Calculated properties

We ran r2SCAN meta-GGA on CaTiO3 in R3c and found that its volume is 11.3 Å³ per atom. Measurements on CaTiO3 (Pnma) find a volume of 11.17 Å³/atom (298 K, diffraction).
We ran HSEsol on Ge5S4Te in C2/m and found that its volume is 20.5 Å³ per atom.
We ran DFT-LDA on SbCl2Br in P1 and found that its volume is 29.4 Å³ per atom.
When SnHg3S4 in P-43m is calculated with rSCAN, the volume is 27.9 Å³ per atom.
We ran PET-MAD-S 1.6 (machine-learned potential) on CsNaCdS2 in P3m1 and found that its volume is 28.4 Å³ per atom.
We ran MACE-MPA-0 (machine-learned potential) on RbHSe in P-1 and found that its volume is 29.4 Å³ per atom.
When Sc2ZnGa in P4/mmm is calculated with rev-vdW-DF2, the volume is 18.4 Å³ per atom.
We ran HISS on SrTa2O6 in Pbam and found that its volume is 13.2 Å³ per atom. When SrTa2O6 (Pnma) is measured, the volume is 13.12 Å³/atom (diffraction).
When YHfPtPd in F-43m is calculated with r2SCAN meta-GGA, the volume is 19.6 Å³ per atom.
When L12 AuAg3 in Pm-3m is calculated with EAM (force field), the volume is 16.8 Å³ per atom.
When Ca3YLu2Rh6 in Cmmm is calculated with DFT (PBEsol), the volume is 18.8 Å³ per atom.
When SrMg2TeO6 in R-3 (at a pressure of 7.5 GPa) is calculated with r2SCAN meta-GGA, the volume is 12.1 Å³ per atom.
When Cu2PS4 in I-42m (-1.2% (001) biaxial strain) is calculated with HSE06 hybrid DFT (remark: doubtful: it relaxed to a cell whose proportions differ from the given one's by over 8%), the volume is 19.8 Å³ per atom.
When monoclinic NaN3 is calculated with optPBE-vdW, the volume is 14.4 Å³ per atom.
We ran HISS on NiWO4 in P2/c (+3% (100) biaxial strain) (remark: not the ground state) and found that its volume is 10.9 Å³ per atom. When unstrained NiWO4 (P2/c) is measured, the volume is 10.65 Å³/atom (diffraction).
We ran r2SCAN+SOC on YbHgSn in P63mc (-1% (0001) biaxial strain) and found that its volume is 25.1 Å³ per atom.